| formula | symmetry | case | theory | remark | result | measured |
|---|---|---|---|---|---|---|
| MgZn2InGaO6 | Pm, no. 6 | under biaxial strain of +1% in the (001) plane | GGA-PBEsol | - | hole effective mass (harmonic mean over directions) 0.839 m0; strain energy 1.994 meV per atom; average of the two in-plane principal stresses (tension taken as positive) 2.815 GPa | - |
| WCl6 (tungsten hexachloride) | R-3, no. 148 | at 4.5 GPa | r²SCAN+D3(BJ) | - | average volume per atom 21.3 A^3/atom | WCl6 (R-3) at ambient pressure: volume = 25.50 Å³/atom (diffraction) |
| In3Ga4Sb3As4 | R3m | - | TM | doubtful: it includes the strain energy of another functional's geometry | heat of formation -0.13 eV/atom | - |
| Mg2Hg2S3Te | Pmmm, no. 47 | - | SevenNet-l3i5 (machine-learned potential) | - | heat of formation -0.55 eV/atom | - |